First-principles data

crystal & space group & system & functional & remark & result & measured \\
\hline
orthorhombic NbFePd4 & No. 65 & - & v2-sregTM & - & net moment 0.0 μB per atom & - \\
MoRh6Sn & P4/mmm & - & PBEsol+DMFT & - & largest lasting moment of a d shell in the paramagnet 0.095 μB; largest instantaneous moment of a d shell 1.776 μB; mass enhancement of the quasiparticles 1.156 & - \\
C11H24Cl6Ga2Te2 & P-1 & at 1 GPa & MVS & - & hole mass (harmonic mean over directions) 5.851 m_e & - \\
orthorhombic BaZnCdGa2 & No. 44 & - & PBEsol & - & elastic Debye temperature 250.1 K & - \\
cubic ordered Sr0.75Ca0.25Se & No. 221 & +3.38% shear strain between [110] and [001] & AM05 & - & calculated band gap 2.0 eV & - \\
tetragonal LiMnAs & No. 129 & - & PBEsol & not the ground state & volume 13 Å³ per atom & - \\
orthorhombic Mn3Al5 & No. 65 & - & r2SCAN & - & calculated band gap 0.0 eV & - \\
trigonal HfSn4S4Se6 & No. 156 & +1% biaxial strain in the (0001) plane & LDA & - & calculated smallest direct gap 0.820 eV & - \\
MnO & Cm & at 6 GPa & r2SCAN & - & net moment 0.0 μB per atom & - \\
rhombohedral Ti4N3 & No. 166 & - & GFN1-xTB (tight binding) & - & bulk modulus 218 GPa & - \\
tetragonal Ti2Mo2N3 & No. 139 & - & SOGGA & - & density of states within about 0.2 eV of the Fermi level 0.378 states/eV per atom & - \\
KNiRhCl6 & P-31c & - & N12-SX & - & largest spin moment on one atom 1.617 μB & - \\
orthorhombic SrCu2O3 & No. 65 & - & LDA & - & density of states within about 0.2 eV of the Fermi level 0.311 states/eV per atom & - \\
tetragonal HfCuIr2Co2Al2 & No. 115 & +3% biaxial strain in the (001) plane & HSE06 & - & calculated band gap 0.0 eV & - \\
tetragonal BiTe & No. 123 & - & MS1 & - & energy of formation -0.1 eV per atom & BiTe (P-3m1): formation enthalpy = -34 kJ/mol, or -0.1762 eV/atom (298 K, EMF of concentration cells) \\
hexagonal FeAl5 & No. 189 & spins ferromagnetic & LDA & - & calculated band gap 0.0 eV & - \\
tetragonal Pb2SnZn2Se5 & No. 107 & - & PBEsol & - & volume 25 Å³ per atom & - \\
hexagonal ZnS & No. 186 & - & PET-OMAD-S (machine-learned potential) & - & volume 19 Å³ per atom & ZnS (10-layer polytype, P63mc): volume = 19.76 Å³/atom (diffraction) \\
tetragonal SrPbSn2O6 & No. 125 & - & revTPSS & - & hole mass (harmonic mean over directions) 1.294 m_e & - \\
rhombohedral KRuBi2O6 & No. 146 & -2.4% biaxial strain in the (0001) plane & PBEsol & - & density of states within about 0.2 eV of the Fermi level 0.486 states/eV per atom; spin polarisation near the Fermi level -39.87 %; largest spin moment on one atom 0.802 μB; energy relative to the unstrained cell 9.843 meV/atom; mean in-plane stress, positive in tension -4.360 GPa & - \\
tetragonal Ir3Au & No. 139 & on the lattice of Ir3Rh & PBEsol & - & density of states within about 0.2 eV of the Fermi level 0.996 states/eV per atom & - \\
Ge2SeTe & Pmn21 & - & PET-MAD-S 1.6 (machine-learned potential) & doubtful: it includes the strain energy of another functional's geometry & energy of formation -0.1 eV per atom & - \\
thortveitite (Sc2Si2O7) & - & - & SevenNet-0 (machine-learned potential) & - & volume 12 Å³ per atom & volume = 11.47 Å³/atom (diffraction) \\
monoclinic Sr4CoNi3Ga8 & No. 8 & - & SG4 & - & calculated band gap 0.0 eV & - \\